Calculated properties

tetragonal MgBeSe2 (space group P-4m2), temperature: 300, grain: 20
functional: r²SCAN+rVV10
lattice contribution to the thermal conductivity at 300 K, maximized over direction (Boltzmann equation, r2SCAN functional): 27.66 W/mK
isotopically pure average lattice thermal conductivity at 300 K (r2SCAN, BTE): 27.82 W/mK
r2SCAN BTE 4ph share of heat-carrying phonon scattering at T = 300 K: 8.0 %
phonon mean free path at which the normalized cumulative κ_L reaches 0.5 (BTE with r2SCAN, T = 300 K): 87.2 nm
κ_L along a at 300 K (BTE, r2SCAN): 27.66 W/mK
lattice thermal cond. κ_latt ∥ b (T = 300 K, r2SCAN, Boltzmann eq.): 27.66 W/mK

CuBO2 (space group I-4m2), temperature: 300
functional: r2SCAN meta-GGA
lattice contribution to the thermal conductivity at 300 K, maximized over direction (Boltzmann equation, r2SCAN functional): 119.20 W/mK
isotopically pure average lattice thermal conductivity at 300 K (r2SCAN, BTE): 103.86 W/mK
r2SCAN BTE 4ph share of heat-carrying phonon scattering at T = 300 K: 12.9 %
phonon mean free path at which the normalized cumulative κ_L reaches 0.5 (BTE with r2SCAN, T = 300 K): 67.2 nm
κ_L along a at 300 K (BTE, r2SCAN): 119.20 W/mK
lattice thermal cond. κ_latt ∥ b (T = 300 K, r2SCAN, Boltzmann eq.): 119.20 W/mK

monoclinic Pd3TiO8 (space group Pm), temperature: 300
functional: r2SCAN meta-GGA
lattice contribution to the thermal conductivity at 300 K, maximized over direction (Boltzmann equation, r2SCAN functional): 30.50 W/mK
isotopically pure average lattice thermal conductivity at 300 K (r2SCAN, BTE): 14.75 W/mK
r2SCAN BTE 4ph share of heat-carrying phonon scattering at T = 300 K: 12.2 %
phonon mean free path at which the normalized cumulative κ_L reaches 0.5 (BTE with r2SCAN, T = 300 K): 53.3 nm
κ_L along a at 300 K (BTE, r2SCAN): 3.39 W/mK
lattice thermal cond. κ_latt ∥ b (T = 300 K, r2SCAN, Boltzmann eq.): 30.50 W/mK

monoclinic Cs2BiSb (space group P21/c), temperature: 300
functional: r²SCAN+rVV10
lattice contribution to the thermal conductivity at 300 K, maximized over direction (Boltzmann equation, r2SCAN functional): 0.41 W/mK
isotopically pure average lattice thermal conductivity at 300 K (r2SCAN, BTE): 0.30 W/mK
r2SCAN BTE 4ph share of heat-carrying phonon scattering at T = 300 K: 9.9 %
phonon mean free path at which the normalized cumulative κ_L reaches 0.5 (BTE with r2SCAN, T = 300 K): 9.6 nm
κ_L along a at 300 K (BTE, r2SCAN): 0.20 W/mK
lattice thermal cond. κ_latt ∥ b (T = 300 K, r2SCAN, Boltzmann eq.): 0.41 W/mK

orthorhombic B6TeO12 (space group Pnnm), temperature: 300
functional: r2SCAN meta-GGA
lattice contribution to the thermal conductivity at 300 K, maximized over direction (Boltzmann equation, r2SCAN functional): 42.00 W/mK
isotopically pure average lattice thermal conductivity at 300 K (r2SCAN, BTE): 37.69 W/mK
r2SCAN BTE 4ph share of heat-carrying phonon scattering at T = 300 K: 2.5 %
phonon mean free path at which the normalized cumulative κ_L reaches 0.5 (BTE with r2SCAN, T = 300 K): 151.1 nm
κ_L along a at 300 K (BTE, r2SCAN): 33.02 W/mK
lattice thermal cond. κ_latt ∥ b (T = 300 K, r2SCAN, Boltzmann eq.): 42.00 W/mK

orthorhombic HfSnO4 (space group Pmn21)
functional: r2SCAN meta-GGA
lattice contribution to the thermal conductivity at 300 K, maximized over direction (Boltzmann equation, r2SCAN functional): 32.36 W/mK

triclinic Mg2AlF7 (space group P-1), temperature: 300, grain: 20
functional: r2SCAN meta-GGA
lattice contribution to the thermal conductivity at 300 K, maximized over direction (Boltzmann equation, r2SCAN functional): 7.96 W/mK
isotopically pure average lattice thermal conductivity at 300 K (r2SCAN, BTE): 6.75 W/mK
r2SCAN BTE 4ph share of heat-carrying phonon scattering at T = 300 K: 5.2 %
phonon mean free path at which the normalized cumulative κ_L reaches 0.5 (BTE with r2SCAN, T = 300 K): 30.2 nm
κ_L along a at 300 K (BTE, r2SCAN): 5.44 W/mK
lattice thermal cond. κ_latt ∥ b (T = 300 K, r2SCAN, Boltzmann eq.): 7.27 W/mK

thortveitite (Sc2Si2O7) (space group C2/m), temperature: 300
functional: r2SCAN meta-GGA
lattice contribution to the thermal conductivity at 300 K, maximized over direction (Boltzmann equation, r2SCAN functional): 10.79 W/mK
isotopically pure average lattice thermal conductivity at 300 K (r2SCAN, BTE): 9.78 W/mK
r2SCAN BTE 4ph share of heat-carrying phonon scattering at T = 300 K: 14.5 %
phonon mean free path at which the normalized cumulative κ_L reaches 0.5 (BTE with r2SCAN, T = 300 K): 42.4 nm
κ_L along a at 300 K (BTE, r2SCAN): 9.96 W/mK
lattice thermal cond. κ_latt ∥ b (T = 300 K, r2SCAN, Boltzmann eq.): 8.55 W/mK
experimental value: thermal conductivity = 9.3 W/(m K) (polycrystal, 295 K, steady-state thermoreflectance)

calcite-type AlBO3 (space group R-3c), temperature: 300, grain: 20
functional: r2SCAN meta-GGA
lattice contribution to the thermal conductivity at 300 K, maximized over direction (Boltzmann equation, r2SCAN functional): 45.22 W/mK
isotopically pure average lattice thermal conductivity at 300 K (r2SCAN, BTE): 44.97 W/mK
r2SCAN BTE 4ph share of heat-carrying phonon scattering at T = 300 K: 3.3 %
phonon mean free path at which the normalized cumulative κ_L reaches 0.5 (BTE with r2SCAN, T = 300 K): 36.7 nm
κ_L along a at 300 K (BTE, r2SCAN): 45.22 W/mK
lattice thermal cond. κ_latt ∥ b (T = 300 K, r2SCAN, Boltzmann eq.): 45.22 W/mK

tetragonal ordered ZnSn0.5Si0.5P2 (space group I-4), temperature: 300
functional: r²SCAN+rVV10
lattice contribution to the thermal conductivity at 300 K, maximized over direction (Boltzmann equation, r2SCAN functional): 30.39 W/mK
isotopically pure average lattice thermal conductivity at 300 K (r2SCAN, BTE): 31.28 W/mK
r2SCAN BTE 4ph share of heat-carrying phonon scattering at T = 300 K: 8.0 %
phonon mean free path at which the normalized cumulative κ_L reaches 0.5 (BTE with r2SCAN, T = 300 K): 503.6 nm
κ_L along a at 300 K (BTE, r2SCAN): 30.39 W/mK
lattice thermal cond. κ_latt ∥ b (T = 300 K, r2SCAN, Boltzmann eq.): 30.39 W/mK

CdTe, temperature: 300
functional: r2SCAN meta-GGA
lattice contribution to the thermal conductivity at 300 K, maximized over direction (Boltzmann equation, r2SCAN functional): 6.18 W/mK
isotopically pure average lattice thermal conductivity at 300 K (r2SCAN, BTE): 6.31 W/mK
r2SCAN BTE 4ph share of heat-carrying phonon scattering at T = 300 K: 29.3 %
phonon mean free path at which the normalized cumulative κ_L reaches 0.5 (BTE with r2SCAN, T = 300 K): 186.6 nm
κ_L along a at 300 K (BTE, r2SCAN): 6.18 W/mK
lattice thermal cond. κ_latt ∥ b (T = 300 K, r2SCAN, Boltzmann eq.): 6.18 W/mK
experimental value: thermal conductivity = 0.06 W/(cm K), or 6 W/(m K) (zincblende)

ZnBe5O6 (space group P31m), temperature: 300
functional: r2SCAN meta-GGA
lattice contribution to the thermal conductivity at 300 K, maximized over direction (Boltzmann equation, r2SCAN functional): 47.24 W/mK
isotopically pure average lattice thermal conductivity at 300 K (r2SCAN, BTE): 45.98 W/mK
r2SCAN BTE 4ph share of heat-carrying phonon scattering at T = 300 K: 3.8 %
phonon mean free path at which the normalized cumulative κ_L reaches 0.5 (BTE with r2SCAN, T = 300 K): 129.1 nm
κ_L along a at 300 K (BTE, r2SCAN): 42.89 W/mK
lattice thermal cond. κ_latt ∥ b (T = 300 K, r2SCAN, Boltzmann eq.): 42.89 W/mK